Computed values

According to r²SCANh, Co3Cu2Hf3Sb3Sc2Sn2 (space group Imm2) has an average volume per atom of 18.7 Å³/atom.
According to the single-layer tool (HSE06, on r²SCAN+rVV10's structure), Bi2GeS4 (space group R-3m) has a HSE06 energy gap of a single layer in vacuum of 1.44 eV.
According to r²SCAN+rVV10, Ti6Au3Tl (space group P-6m2) (remark: the magnetic order is undecided) has a net spin moment of 0.00 μ_B/atom.
According to r2SCAN, the (310) surface of Be6SiCl4F12 (space group I-43m) has a specific surface energy of 0.60 J m⁻².
At the r2SCAN level, O5RuSr (space group P-1) shows an average volume per atom of 14.6 Å³/atom.
According to r2SCAN, Hf2O9V2 (201) (space group Cmce) has a specific surface energy of 0.63 J m⁻².
As measured, CSi (3C, F-43m) has a smallest direct gap of 6.0 eV (298 K). As measured, CSi (4-layer polytype, P63mc) has a density of 3.21 g/cm³ (ceramic, sintered, mixed 4H/6H, powder with 0.6 wt% O). At the HSE06 level, CSi (space group Pbca) shows a calculated Eg (direct) of 3.28 eV, a density of 3.20 g/cc and an E_hull (compound itself excluded from the hull) of 40 meV atom⁻¹.
At the r²SCAN+D4 level, Ag8C31N24S (space group P1) shows a formation energy from the elements of 0.52 eV per atom.
At the r²SCAN+rVV10 level, BCuF6 (space group C2/m) shows an average volume per atom of 11.3 Å³/atom.
According to G0W0 with spin-orbit coupling, Ca2Li2MgSn2Te6 (space group R3m) has a calculated energy band gap of 1.25 eV.
According to HSE06, Ca2CuO3 (space group Immm) has a net spin moment of 0.00 μ_B/atom.
At the r2SCAN level, MgO6PbTe (100) (space group P42nm) (on: anion) shows an adsorption energy of atomic hydrogen on a surface anion of -2.00 eV.
According to r2SCAN, the V_Zn (q = 0) defect in Ni2P31Si17Zn14 (space group P2) (Zn-rich limit) has a formation energy E_f of 3.03 eV.
According to the study of a defect (r²SCAN, against HSE06's band edges), the H_i defect in Ge2La6S14Sn (space group P3) has a ΔHf of the defect at EF = E_VBM + Eg/2 in its most favorable growth limit of 1.17 eV.
According to r2SCAN, BaGaNiO (space group P4/nmm) has a formation energy from the elements of -1.43 eV per atom.
According to r²SCAN+rVV10, Cu4Te6Zr3 (space group C2/m) has a shear elastic modulus of 19 GPa and a Young's modulus of elasticity of 49 GPa.
At the r2SCAN level, NdOPZn (space group P4/nmm) shows a B0 of 84 GPa.
According to r2SCAN, Ba2C11Mg6PdSc8Zr8 (space group R-3m) has a density of 4.28 g/cc, an E_hull (compound itself excluded from the hull) of 39 meV atom⁻¹, a cohesive energy of 5.63 eV per atom and a Fermi-level density of states of 0.44 per eV per atom.
At the r2SCAN level, F3Sn (space group Fm-3m) shows an average volume per atom of 20.6 Å³/atom.
At the r²SCAN+rVV10 level, Au3Ba10I17 (001) (space group P21/m) shows a specific surface energy of 0.34 J m⁻².
According to PBEsol, CsHf2InO12Rb3SbZr (space group P1) has a calculated Eg (direct) of 2.42 eV.
According to r²SCAN+rVV10, MgAlSbTe (space group Pca21) has a density of 4.00 g/cc, an E_hull (compound itself excluded from the hull) of 50 meV atom⁻¹ and a cohesive energy of 3.30 eV per atom.
At the r2SCAN level, the H_i defect in Al2BInO6 (space group Pnma) shows a relaxation volume Ω_rel of an interstitial hydrogen atom of 7.6 Å^3 and a Δμ_tot of the cell upon incorporation of a single H atom of 0.00 Bohr magnetons.
According to r2SCAN, AlFeOsV (311) (space group F-43m) (spin polarisation off) has a specific surface energy of 3.56 J m⁻².
According to HSE06, Ga3STe2 (space group Cm) has a calculated Eg (direct) of 1.70 eV and a calculated band gap with SOC of 1.34 eV.
According to r2SCAN, As2GeS2Zn3 (100) (space group P-4m2) (remark: may be polar) has a specific surface energy of 0.64 J m⁻².
At the r2SCAN level, FeMnSi (012) (space group Pnma) shows an electron work function of 4.38 eV.
Measurements on Cs2O (R-3m) find a formation enthalpy of -345.9 kJ/mol (298 K, thermochemical tables). At the r2SCAN level, Cs2O (space group Pnnm) shows a formation energy from the elements of -1.06 eV per atom.
According to the study of a defect (r²SCAN, against HSE06's band edges), the Cu_i defect in La2O7Zr2 pyrochlore has a ΔHf of the defect at EF = E_VBM + Eg/2 in its most favorable growth limit of 2.23 eV and a Cu_i formation energy (EF at midgap, elemental Cu reference) of 2.23 eV.
Experiment gives N2NiO6 (phase not stated) a formation enthalpy of -101.5 kcal/mol (298 K). According to PBEsol, N2NiO6 (space group P-1) has a formation energy from the elements of -0.47 eV per atom.
According to r2SCAN, ordered Ta0.5Nb0.5C (10-12) (space group P63/mmc) has a specific surface energy of 2.35 J m⁻².
According to r2SCAN, Mn4FeCr7N12 (space group P4mm) has an average volume per atom of 9.0 Å³/atom.